Computed values

CdLaSn (space group P63/mmc) by DFT (r2SCAN) → mean atomic volume 28.0 Å3/atom
half-Heusler TiPtGe (space group F-43m) by DSH → calculated min. direct gap 2.450 eV
Ta3W (space group #223) by DFT (LDA) → electronic density of states near the Fermi level (within about 0.2 eV) 1.179 states/eV per atom
α-AgGaO2 (space group R-3m), +6.75% shear strain between [1-100] and [11-20] by evGW@r2SCAN → calculated band-gap energy 2.24 eV; vs experiment: unstrained AgGaO2 (3-layer polytype, R-3m): band gap 2.5 eV (powder, diffuse reflectance)
YScAl2N4 (space group #99) by r2SCAN+D3(BJ)-ATM → mean atomic volume 11.0 Å3/atom
2H-TaS2, +1.5% uniaxial strain along [11-20] by r2SCAN+D3(BJ) → electronic density of states near the Fermi level (within about 0.2 eV) 0.768 states/eV per atom, energy relative to the unstrained structure 2.311 meV/atom, applied uniaxial stress (σ > 0 for tension) 2.626 GPa
Ag2Ga2SSe3 (space group #5), +1.6% biaxial strain in the (001) plane, other dimensions held by SevenNet-0 (machine-learned potential) → min. optical phonon freq. at Γ (imag. as negative) 36.42 cm-1
NbTi5C6 (space group #164) by PET-MAD-S 1.6 (machine-learned potential) → mean atomic volume 10.4 Å3/atom
SnGe3Si6 (space group #119), -2% uniaxial strain along [110] by PET-MAD-S 1.6 (machine-learned potential) → min. optical phonon freq. at Γ (imag. as negative) 67.13 cm-1
HfZrGa2 (space group #38) by PET-OMAD-S (machine-learned potential) → Voigt–Reuss–Hill shear modulus 61.03 GPa, Hill-averaged Young's modulus 155.4 GPa, Poisson's ratio (Voigt–Reuss–Hill average) 0.274, longitudinal wave velocity of the polycrystalline aggregate 4.612 km/s, shear sound speed (polycrystalline) 2.575 km/s, θD from the mean sound velocity 323.0 K
In2GaAlAs3P (space group #8) by hybrid DFT (HSE06) → mean atomic volume 24.9 Å3/atom
Pb2TiNbO6 (space group #123) by r2SCAN+rVV10 → electronic density of states near the Fermi level (within about 0.2 eV) 0.237 states/eV per atom
Sc5In3N8 (space group #71) by DFT-PBEsol → compression modulus 198 GPa
MgZn2O3 (space group I4/mmm), +2.25% biaxial strain in the (001) plane, other dimensions held by LAK → calculated min. direct gap 3.126 eV; vs experiment: MgZn2O3 (alloy, P63mc): band gap 3.99 eV (film, optical transmission)
Nb5Cr (space group #65) by HSE12s → mean atomic volume 16.9 Å3/atom
FePd2Cu (space group #123), -1.5% uniaxial strain along [001] by HISS (remark: doubtful: it relaxed to a cell whose proportions differ from the given one's by over 8%) → mean atomic volume 14.3 Å3/atom
AuAsTe4 (space group #12), at 3 GPa by DFT-PBEsol → electronic density of states near the Fermi level (within about 0.2 eV) 0.454 states/eV per atom
KRbTl2O2 (space group #8), -2.4% biaxial strain in the (010) plane, other dimensions held by r2SCAN+D3(BJ) → min. optical phonon freq. at Γ (imag. as negative) 55.36 cm-1, orientationally averaged electronic relative permittivity εr,∞ 4.736, long-wavelength index of refraction (isotropic average) 2.176
Ga2Al2AsSb3 (space group #160), on the lattice of Ga2Al2PSb3 by DFT (r2SCAN) → min. optical phonon freq. at Γ (imag. as negative) 40.91 cm-1
CaAgAsO4 (space group Cmcm) by MN12-SX → calculated band-gap energy 3.07 eV
BaInSnH (space group #156) by DFT-PBEsol → stiffness matrix element C13 21.24 GPa, stiffness matrix element C33 41.80 GPa, stiffness matrix element C44 31.78 GPa, Poisson's ratio (Voigt–Reuss–Hill average) 0.205, longitudinal wave velocity of the polycrystalline aggregate 3.550 km/s, shear sound speed (polycrystalline) 2.163 km/s
TlCu2Bi (space group #59) by DFT (r2SCAN) → ρ 10.91 g/cc, mean nearest-neighbour (NN) spacing 2.657 angstrom, cell parameter a 4.374 angstrom, lattice parameter b 5.145 angstrom, unit cell dimension c 7.312 angstrom, Tl-site bond length averaged over the 6 nearest neighbours 2.804 angstrom
HfNiZn2 (space group #216) by MACE-MPA-0 (machine-learned potential) → ΔEf -0.28 eV/atom
Rb2YGaBr6 (space group R-3), on the lattice of Rb2ScGaBr6 by hybrid DFT (HSE06) → calculated band-gap energy 3.96 eV